First-principles data

We ran HSE06 on CaFeIrP2 [I-4m2] and found that its mean density of states in a window of roughly ±0.4 eV centred on E_F is 0.222 states/eV per atom. We ran r2SCAN on Sc replacing Al (Sc(Al)) in nickel aluminum oxide [I41/amd] (substitution level 1/8) (remark: doubtful: the cell isn't fully relaxed) and found that its ΔE_sub is -2.42 eV. We ran r2SCAN on the (100) triuranium octaoxide surface [Cmmm] (6.9 Å thick) and found that its magnetic moment per atom is 0.18 μB per atom. When Pb substituting for Sn in SrIr2GaSn [Cmme] (1 in 6) is calculated with r2SCAN+SOC, the mean density of states in a window of roughly ±0.4 eV centred on E_F is 0.437 states/eV per atom. We ran r2SCAN on Sn replacing Al (Sn(Al)) (next to 7 Ag and 5 Al) in Ag5Al7 [P2/m] (substitution level 1/14) and found that its cell length a is 5.765 angstrom, its lattice parameter b is 3.976 angstrom, its c is 9.248 angstrom, its average of the 12 shortest interatomic distances from the doping site is 2.953 angstrom and its relative change in mean atomic volume is 2.542 %. When the (100) Sc2AgGa2 surface [P4/mbm] (13.4 Å thick) is calculated with r2SCAN+D3(BJ)-ATM, the calculated band gap is 0.00 eV. When Au2Ag3 [C2/m] is calculated with PET-OMAD-S (machine-learned potential), the arithmetic mean of the Voigt and Reuss shear moduli is 36.09 GPa, the polycrystalline Young's modulus (Hill) is 98.99 GPa, the Poisson's ratio (Voigt–Reuss–Hill average) is 0.372, the polycrystalline longitudinal sound velocity is 3.522 km s⁻¹, the polycrystalline shear wave velocity is 1.592 km s⁻¹ and the Debye temperature (elastic) is 209.0 K. We ran HISS on the (11-20) LaZnPS surface [R-3m] (8.6 Å thick) and found that its calculated direct gap E_g,dir is 2.532 eV. We ran r2SCAN on Se replacing Te (Se(Te)) (4-fold site) in Pd3Te4 [C2/m] (substitution level 1/16) and found that its mean density of states in a window of roughly ±0.4 eV centred on E_F is 0.501 states/eV per atom. We ran HSE06 on the (100) surface of Pb3Sn2SSe4 [I4/mmm] (8.5 Å film) and found that its calculated band gap is 1.36 eV. We ran LDA on the neutral Zr vacancy (V(Zr)) (8-fold site) in Zr5Ge3O [P63/mcm] (vs. pure elements, 36 atoms/cell) (remark: doubtful: it includes the strain energy of another functional's geometry) and found that its formation energy is 3.07 eV. When Si4CSn3 [Cm] is calculated with GFN1-xTB (tight binding) (remark: doubtful: it relaxed to a cell whose proportions differ from the given one's by over 8%), the volume is 17.7 Å³/atom. When Al replacing Ga (Al(Ga)) (site 3 of 4) in Ga6PSb5 [Pmm2] (substitution level 1/24) is calculated with Hartree-Fock, the calculated largest energy gap near the Fermi level is 5.723 eV and the calculated energy gap between occupied and unoccupied states is 5.723 eV. We ran r2SCAN on Ti substituting for Sc in MgScCrS4 [Imma] (1 in 4) and found that its ΔE_sub is 1.60 eV. When the neutral S vacancy (V(S)) in Ba4Bi2S [C2/m] (vs. pure elements, 28 atoms/cell) is calculated with SevenNet-0 (machine-learned potential), the formation energy is 3.74 eV. We ran HSE06 on a sheet of Ta6Mo6S11NSe12 (remark: doubtful) and found that its work function is 5.97 eV. We ran HSE06 on the neutral Ga vacancy (V(Ga)) in Ba4SrGaAl5 [P-6m2] (calculated in a cell of 44 atoms) and found that its mean density of states in a window of roughly ±0.4 eV centred on E_F is 0.477 states/eV per atom. We ran r2SCAN on a (110) thin film of Mn2CoZn (approximately 8 Å thick, with Mg on the outermost Zn sites) and found that its work function is 3.58 eV. We ran r2SCAN on the (010) Ge2Si5C surface [Cm] (7.3 Å thick) and found that its calculated band gap is 0.48 eV. We ran PET-OMat-S (machine-learned potential) on Ta2ReS5Se [Cm] (remark: doubtful: it includes the strain energy of another functional's geometry) and found that its formation energy per atom is -0.90 eV per atom. We ran HISS on ScCu2InO4 [C2/m] and found that its calculated largest energy gap near the Fermi level is 3.475 eV and its calculated energy gap between occupied and unoccupied states is 3.475 eV. We ran vdW-DF3-opt2 on the (001) surface of Ag6Al [I4/mmm] (13.5 Å film) and found that its work function is 4.49 eV. In experiments on SnI2 (C2/m), the ionisation energy is 5.64 eV (film, UPS). When an ultrathin sheet of tin diiodide [C2/m] (1 ML) is calculated with optB88-vdW, the VBM depth below vacuum is 6.07 eV. We ran PBEsol on Ir3Co4 [Imm2] (remark: not the ground state) and found that its magnetic moment per atom is 0.73 μB per atom. When As replacing Bi (As(Bi)) (site 3 of 4) in MgBi4O8 [P1] (substitution level 1/8) is calculated with r2SCAN+D3(BJ)-ATM, the ΔE_sub is -2.42 eV. We ran HISS+SOC on CaBi2O4 [Fdd2] and found that its calculated band gap is 1.83 eV. When P replacing O (P(O)) (6-fold site) in CsNaTiO3 [Cmcm] (substitution level 1/18) is calculated with TM (remark: doubtful: it includes the strain energy of another functional's geometry), the ΔE_sub is 6.97 eV. When a neutral Ga-on-Mg antisite defect (Ga(Mg)) in Mg2TiGa [P4/mmm] (calculated in a cell of 32 atoms) is calculated with PBEsol+DMFT, the maximum dynamically screened moment of a d shell in the paramagnetic state is 0.477 μB and the largest instantaneous d-electron local moment is 1.806 μB. When Hf replacing Pd (Hf(Pd)) in B2 PdAl (x_Hf = 6.25%) is calculated with HSE06, the mean density of states in a window of roughly ±0.4 eV centred on E_F is 0.337 states/eV per atom. We ran HSE06 on the (101) Ca5Mg4Al surface [P4/mmm] (7.6 Å thick) and found that its calculated band gap is 0.00 eV. When the (11-20) Pb2Cd2SnSe5 surface [R-3m] (8.4 Å thick) is calculated with LDA (remark: doubtful: it includes the strain energy of another functional's geometry), the surface energy γ is 0.54 J/m^2. When a neutral As-on-In antisite defect (As(In)) (site 7 of 7) in In7GaAsSb7 [Cm] (vs. pure elements, 48 atoms/cell) is calculated with r2SCAN, the formation energy is 1.56 eV.